Simulation summary

- gamma-MnS, 1.5 GPa: PBEsol (remark: not the ground state) ΔV/V_0 -3.220 %
- TaCo2 [I41/amd]: PET-OMat-S (machine-learned potential) ΔE_f -0.2 eV/atom
- Ta4Pd [I4/m, tetragonal], 5 GPa: HSE06 DOS within ~0.2 eV of E_F 0.668 states/eV per atom
- Pb5Bi2O2 [P4/mmm, tetragonal]: MS-B86bl calculated E_g 0.0 eV
- Li2Lu2Pd2SnSi [R3m], on the lattice of Li2Lu2Pd2SiGe: PET-OMat-S (machine-learned potential) bulk modulus K 119 GPa
- Ag6SnSO8 [I4_1/amd, tetragonal], (110) biaxial strain, ε = +1%: GAM E_strain 0.332 meV atom⁻¹, average of the two in-plane principal stresses (tension taken as positive) 0.485 GPa
- Fe3AlN4 [R3m], +1.2% biaxial strain in the (0001) plane: MACE-MPA-0 (machine-learned potential) V/N 10 Å^3/atom
- WNi4 [I4/m]: PET-OMat-S (machine-learned potential) V/N 12 Å^3/atom; vs lab value: volume = 11.67 Å³/atom (diffraction)
- Ta6HfRu [Cmmm, orthorhombic]: r²SCAN DOS within ~0.4 eV of E_F 0.949 states/eV per atom, energy relative to the I4/mmm ordering -26.44 meV atom⁻¹
- SnO [Pmn2_1, orthorhombic], [001]–[010] shear strain: +1.8%: TASK calculated E_g 2.4 eV; vs lab value: unstrained SnO (P4/nmm): band gap = 0.7 eV (indirect, approximate)
- Ti3SbO2 [P-3m1, trigonal], 9 GPa: r²SCAN V/N 12 Å^3/atom
- PbGe3Te4 [Pm, monoclinic]: r2SCANh (remark: doubtful: it includes the strain energy of another functional's geometry) energy relative to the R3m ordering -7.822 meV atom⁻¹